First-principles data

According to the learned potential PET-MAD, at its own relaxed structure and not DFT's, Hf3Pt4Ge2 (space group No. 189) has an average atomic volume at the MLIP-relaxed geometry of 17.24 A^3/atom, a ML-potential formation energy at its own relaxed geometry of -0.963 eV/atom and an energy above the convex hull after relaxation with a machine-learned potential alone of 135 meV per atom. According to r²SCAN+U+rVV10, KFeBr4 (space group No. 121) has a net magnetization of 0.83 Bohr magnetons per atom. When FeMoO4Cl (P4/nmm) is measured, the volume is 16.24 Å³/atom (diffraction). According to r²SCAN+rVV10, FeMoO4Cl (space group No. 129) has a cell volume per atom of 16.1 A^3/atom. At the r2SCAN level, Tl2TiO3 (space group Pnma) shows a density of 7.22 g cm⁻³, a signed distance to the hull of all other phases (positive above) of -49 meV per atom and an atomisation energy per atom of 4.97 eV/atom. According to PBEsol+U+V, CoMn2F6 (space group No. 162) (element: Mn) has an average Hubbard interaction ⟨U⟩ by the linear-response (LR) method of 5.47 eV, a mean linear-response V (metal–ligand) of 0.87 eV and a d-projected weight at the valence-band maximum (VBM) within PBEsol+U+V of 51 %. According to r2SCAN, Fe3O4(OH) (space group No. 8) has a cell volume per atom of 11.0 A^3/atom. According to r2SCAN, LaMgAgZn (space group No. 216) has a formation energy of -0.30 eV/atom. According to r2SCAN, Li2TiO3 (space group No. 70) has a bulk modulus K of 125 GPa.